- Cd in No. 191: PBE D_calc 7.914 g/cc, mean distance to the closest neighbouring atom 3.009 Å, unit cell dimension a 5.137 Å, c lattice constant 3.096 Å, average distance from the Cd site to its first coordination shell 3.241 Å [experiment: Cd (distorted hexagonal, P63/mmc): density 8.65 g/cm³]
- sodium ruthenium iridium oxide (Na4RuIrO6) in No. 5, +1% axial strain in the [100] direction: MACE-MPA-0+D3(BJ) (machine-learned potential) average volume per atom 11.4 Å³ per atom
- NiCu2Zn intermetallic in No. 123, external pressure of 8 GPa: PBE density of states N(E) averaged over approximately EF ± 0.2 eV 0.273 states/eV per atom, Fermi-surface average of vF 6.479 10⁵ m/s
- In3PAsSb in Imm2: LDA bulk modulus B 58 GPa
- WTaSe3Te in No. 156: LDA average volume per atom 21.2 Å³ per atom
- HfSnSSe3 in No. 156, +3% (0001) biaxial strain: HSE06@PBE calculated E_gap 1.17 eV
- indium gallium oxide (InGaO3) in No. 148, under biaxial strain of +2% in the (0001) plane, other dimensions fixed: SevenNet-l3i5+D3(BJ) (machine-learned potential) total energy per atom referenced to zero strain 12.44 meV atom⁻¹, mean in-plane stress σ∥ (positive = tensile) 8.352 GPa
- tungsten telluride (WTe2), atomically thin sheet, -3% uniaxial strain along the shortest lattice vector: PBEsol (remark: doubtful) mh* (harmonic average over directions) 0.423 m_e
- thallium bismuth sulfide (TlBiS2) in No. 166: PBE0@PBE calculated smallest direct gap 1.408 eV [experiment: band gap 0.4 eV]
- ordered Al0.5Sc0.25In0.25N in No. 10: GW (G0W0@PBE) calculated E_gap 3.06 eV
- Sn3Si2GeO12 in No. 3, external pressure of 2.5 GPa: PBE average volume per atom 13.9 Å³ per atom
- h-BN in P63/mmc, +3% biaxial strain in the (0001) plane, other dimensions held: LDA average electron effective mass 0.49 m_e
- ordered In0.5Al0.5P0.5Sb0.5 in No. 25: LDA (VWN) (remark: doubtful: the gap is so narrow that the bands may be crossed or inverted) calculated E_gap 0.09 eV
- Ga7N2P3As2 in No. 44: rSCAN average volume per atom 18.0 Å³ per atom
- barium scandium hafnium oxide (BaSc2HfO6) in No. 123: PBE average volume per atom 13.1 Å³ per atom
- yttrium lutetium chloride (YLuCl6), atomically thin sheet, +1.5% equibiaxial in-plane strain: PBEsol (remark: without LO-TO splitting) top zone-centre optical mode 288 cm⁻¹
- ordered Ge0.5Sn0.5Ta2C2 in No. 156: MACE-MPA-0 (machine-learned potential) (remark: without LO-TO splitting) top zone-centre optical mode 553 cm⁻¹
- ordered PbZr0.5Ti0.5O3 in No. 25: optB86b-vdW (remark: doubtful) average electron effective mass 1.06 m_e
- cesium indium iodide (CsInI4) in No. 65: r2SCAN average volume per atom 51.9 Å³ per atom [experiment: CsInI4 (P21/c): volume 47.41 Å³/atom (diffraction)]
- barium lanthanum chromium oxide (Ba2LaCr3O9) in No. 5: r2SCAN magnetic moment 0.47 μB/atom
- Fe13Pt3 in P4/mmm: PET-OMat-S (machine-learned potential) average volume per atom 12.7 Å³ per atom
- calcium beryllium nitride (CaBe2N2) in No. 164: PBEsol D_calc 3.169 g/cc, mean distance to the closest neighbouring atom 1.879 Å, unit cell dimension a 3.074 Å, c lattice constant 5.513 Å, Ca-site bond length averaged over the 6 nearest neighbours 2.418 Å
- platinum palladium nickel silicide (Pt2PdNiSi4) in No. 6: MACE-MPA-0 (machine-learned potential) bulk modulus B 169 GPa
- BaPI in Cc, -2.4% biaxial strain in the (100) plane: PBEsol total energy per atom referenced to zero strain 1.950 meV atom⁻¹, mean in-plane stress σ∥ (positive = tensile) -0.379 GPa